{"formula": "PuFeSi2", "sg": "P2_1/m", "case": "N_i", "xc": "r²SCAN", "E_bind (single N interstitial) [eV]": 0.67, "excess volume of the cell with one added N atom over the pristine cell [Å3]": 7.9, "Δμ_tot of the cell upon incorporation of a single N atom [μB]": 0.00}
{"formula": "Cr2Ir", "sg": "Fd-3m", "xc": "r²SCAN", "net spin moment [μ_B/atom]": 0.00}
{"formula": "Y8Si11", "sg": "Imm2", "xc": "GGA-PBEsol", "calculated band gap [eV]": 0.00}
{"formula": "Tl4GeS4", "sg": "Cc", "observed": "volume 27.51 Å³/atom (diffraction)", "xc": "r²SCAN", "average volume per atom [Å3/atom]": 28.7}
{"formula": "orthorhombic BeSiN2", "sg": "Pna21", "case": "face: (1 2 0)", "xc": "a search for surface states (r²SCAN)", "calculated energy range of the band gap covered by surface states [eV]": 3.00, "calculated intrusion of filled surface bands into the bulk gap [eV]": 1.16, "calculated in-gap extent of unoccupied surface states below the bulk CBM [eV]": 1.84}
{"formula": "PtCd8Zn7Si16P32", "sg": "I-4", "xc": "r²SCAN", "theoretical density [g/cc]": 3.88, "E_hull (compound itself excluded from the hull) [meV per atom]": 40, "cohesion energy [eV atom⁻¹]": 3.56}
{"formula": "Sc3RhO6", "sg": "R-3", "case": "(0001) surface", "xc": "r²SCAN+rVV10", "electron affinity E_ea calculated with a semilocal XC functional [eV]": 2.62, "semilocal ionisation potential IP = E_vac − E_V [eV]": 4.90}
{"formula": "TiPd5Ge", "sg": "P4/mmm", "case": "(112) surface", "xc": "r²SCAN", "work function Φ [eV]": 4.97}
{"formula": "hexagonal perovskite BaNiO3", "case": "V_O×, O-rich chemical potentials", "xc": "r²SCAN", "energy of formation [eV]": 2.17}
{"formula": "Ce6TaO12", "sg": "R-3", "xc": "r²SCAN", "shear modulus of elasticity [GPa]": 63, "Young's modulus E [GPa]": 165}
{"formula": "Sc24Ti8N33", "sg": "Fmm2", "case": "no spin", "xc": "r²SCAN", "average volume per atom [Å3/atom]": 10.8}
{"formula": "CdIn4Bi4S", "sg": "R3m", "xc": "HSE", "calculated band gap [eV]": 0.00}
{"formula": "Ta3B2", "sg": "P4/mbm", "case": "(210) surface", "xc": "GGA-PBEsol", "work function Φ [eV]": 4.53}
{"formula": "MgHg8Zn7O16", "sg": "C2/m", "xc": "r²SCANh", "net spin moment [μ_B/atom]": 0.00}
{"formula": "Cd3O2Cl2", "sg": "P2_1/c", "case": "In_Cd", "xc": "a hydrogen-like model (on r²SCAN+rVV10's band mass)", "remark": "a hydrogen-like estimate", "distance of the deepest charge transition level from the closer band edge, calculated with HSE06 [eV]": 0.02, "HSE06 dopant donor ionization energy E_C − E_D [eV]": 0.02}
{"formula": "LuGaO3", "sg": "P6_3cm", "xc": "r²SCAN+rVV10", "shear modulus of elasticity [GPa]": 87, "Young's modulus E [GPa]": 227}
{"formula": "LiSrAs", "sg": "Pnma", "case": "(210) surface", "xc": "r²SCAN", "ionization potential (IP) [eV]": 3.86}
{"formula": "CsPI3", "sg": "P21/c", "case": "(110) surface", "xc": "r²SCAN+rVV10", "surface energy γ [J/m2]": 0.17}
{"formula": "Ca3MoO6", "sg": "R3", "xc": "r²SCAN", "calculated band gap [eV]": 3.06}
{"formula": "ZrMoSi", "sg": "Pnma", "xc": "r²SCAN", "elongation ratio of the Wulff shape": 1.01, "ECS flatness": 1.03, "percentage of total facet area from the dominant form in the equilibrium morphology [%]": 31, "average surface energy of the equilibrium crystal shape [J/m2]": 2.37, "formation energy of a 5 nm nanoparticle [eV atom⁻¹]": -0.446, "degree of sphericity of the equilibrium crystal habit": 0.95}
{"formula": "CrP", "sg": "Pnma", "xc": "r²SCAN", "incompressibility [GPa]": 86}
{"formula": "Fe5CoGa6", "sg": "P2/m", "xc": "r²SCAN", "formation energy [eV atom⁻¹]": -0.08}
{"formula": "BiAsSe3", "sg": "R3m", "case": "(01-18) surface", "xc": "r²SCAN+rVV10", "surface energy γ [J/m2]": 0.32}
{"formula": "Co4Rh", "sg": "P21/m", "xc": "r²SCAN", "theoretical density [g/cc]": 9.83, "E_hull (compound itself excluded from the hull) [meV per atom]": 33, "cohesion energy [eV atom⁻¹]": 4.85, "DOS at E_F [per eV per atom]": 0.79}